Computed values

Formula & Symmetry & Case & Functional & Remark & Result & measured \\
\hline
LaEr2Si4 & Immm & (110) surface & DFT (r2SCAN) & - & vacuum work function 3.6 eV & - \\
tetragonal ScAg2 & I4/mmm, #139 & - & DFT (r2SCAN) & - & atomic volume 19 Å³ per atom & - \\
hexagonal Ge3Sb2O9 & P63/m, #176 & - & HSE06+D3 & - & calculated smallest valence-to-conduction band separation at the same k-point 4.87 eV; ρ 4.88 g/cm³; energy above the convex hull of competing phases 46 meV atom⁻¹ & - \\
monoclinic Ba8In8O19(11-1) & Cm, #8 & - & DFT (r2SCAN) & - & E_surf 1.0 J/m2 & - \\
monoclinic InAl3N4 & Cm, #8 & - & hybrid DFT (HSE06) & - & atomic volume 12 Å³ per atom & - \\
orthorhombic SrZrO3 & Cmcm, #63 & - & hybrid DFT (HSE06) & - & atomic volume 14 Å³ per atom & SrZrO3 (Pnma): volume = 13.79 Å³/atom (diffraction) \\
B2 PdIn & - & - & Meep, on r²SCAN & - & dense-line contrast of the mask 95.0 %; mask-induced best-focus difference between two pitches 7.2 nm & - \\
rhombohedral Ta3C2 & R-3m, #166 & - & DFT (r2SCAN) & - & resistivity–mean free path product 13.3 10⁻¹⁶ Ω m²; resistivity × electron MFP, best axis 9.0 10⁻¹⁶ Ω m²; ρλ along the worst axis 17.5 10⁻¹⁶ Ω m²; net transport spin polarization along the majority-spin direction 0.00 % & - \\
trigonal ZrAl4C4 & P-3m1, #164 & - & hybrid HSE06, at 300 K with vibrations & - & quasi-harmonic atomic volume at 300 K (HSE06) 11.87 Å³ per atom & - \\
hexagonal Sc3Ni2In3 & P-62m, #189 & - & DFT (r2SCAN) & - & phonon-limited resistivity at 300 K along the most conductive direction (r2SCAN) 18.89 μΩ-cm; r2SCAN electrical resistivity anisotropy ratio (max/min) 2.87; r2SCAN electron-phonon resistivity at 77 K in the Ziman approximation 5.70 μΩ-cm; r2SCAN phonon-limited TCR at 300 K 0.357 % per K; r2SCAN Drude scattering time τ at 300 K 9.3 fs; plasma energy ħω_p (r2SCAN) 3.97 eV & - \\
sulvanite Cu3VS4(100) & - & - & DFT (r2SCAN) & - & E_surf 0.6 J/m2 & - \\
cubic MgCd3S4 & P-43m, #215 & - & DFT (r2SCAN) & - & formation enthalpy -1.0 eV atom⁻¹ & - \\
trirutile Al2TeO6 & - & - & hybrid DFT (HSE06) & - & calculated smallest valence-to-conduction band separation at the same k-point 4.23 eV; calculated E_gap with SO coupling 4.24 eV & - \\
tetragonal HgCd4Ga2Se8 & I-4m2, #119 & - & r²SCAN+rVV10 & - & net magnetic moment μ 0.0 Bohr magnetons per atom & - \\
monoclinic Ti(CO3)2(102) & P21/c, #14 & - & DFT (r2SCAN) & - & E_surf 0.7 J/m2 & - \\
cubic Li2CuSb & F-43m, #216 & - & strained cells' levels (r²SCAN, without spin-orbit coupling) & - & conduction-band deformation potential 4.0 eV & - \\
hexagonal Sc2AlTi2N3 & P63/mmc, #194 & - & DFT (r2SCAN) & the magnetic order is undecided & net magnetic moment μ 0.1 Bohr magnetons per atom & - \\
tetragonal Th2Ge & I4/mcm, #140 & - & the Boltzmann equation for a metal (on r²SCAN's electron-phonon coupling, with PBEsol's spin-orbit correction) & - & electronic mean free path ℓ at T = 300 K from r²SCAN, with any spin–orbit coupling correction included 7.0 nm; resistivity due to electron-phonon scattering at 300 K 26.77 μΩ-cm; r2SCAN resistivity of a square wire of width 8 nm at 300 K, including any spin-orbit correction 32.5 μΩ-cm; Drude momentum relaxation time of electrons at 300 K in r2SCAN, with any spin-orbit coupling correction included 13.1 fs; resistivity along the most resistive direction divided by that along the least resistive (r²SCAN, any spin-orbit correction included) 1.48; phonon-limited resistivity at 300 K along the most conductive direction (r2SCAN, with any spin-orbit correction) 21.00 μΩ-cm & - \\
tetragonal Sr3GeO5 & I4cm, #108 & - & r²SCAN+rVV10, averaged at 300 K & - & direction-averaged hole mass 2.01 m_e & - \\
orthorhombic Ag2SnSeS2 & Cmc21, #36 & gap: HSE06, wavelength: 589, thickness: 500 & r²SCAN with independent particles and HSE06's gap, where absorption reaches 1 per μm & - & optical absorption edge taken at α = 1 μm⁻¹ 1.08 eV & - \\
Pd2InAs & P21/c & - & DFT (r2SCAN) & - & net transport spin polarization along the majority-spin direction 0.00 %; ω_p,min over all directions 3.53 eV; maximum directional plasma frequency ω_p,max 3.87 eV; resistivity–mean free path product 23.1 10⁻¹⁶ Ω m²; resistivity × electron MFP, best axis 20.9 10⁻¹⁶ Ω m²; ρλ along the worst axis 24.9 10⁻¹⁶ Ω m² & - \\
rhombohedral InAlO3 & R-3, #148 & - & DD-r²SCANH with spin-orbit coupling & - & offset of the lowest direct gap above the band gap computed with DD-r²SCANH 0.20 eV & - \\
monoclinic Be2Si2Sb3P & C2, #5 & - & a model fitted to full electron-phonon transport (PBEsol, on bands fitted to HSE06's, with spin-orbit coupling) & - & optimised power factor S²σ for hole doping (directional mean, model calibrated on full matrix elements) 29 μW/(cm K²); highest direction-averaged electron power factor (PF), modelled by a fit to full matrix elements 21 μW/(cm K²) & - \\
monoclinic Cd2SbAs2I(22-1) & C2/c, #15 & - & r²SCAN+rVV10 & - & E_surf 0.5 J/m2 & - \\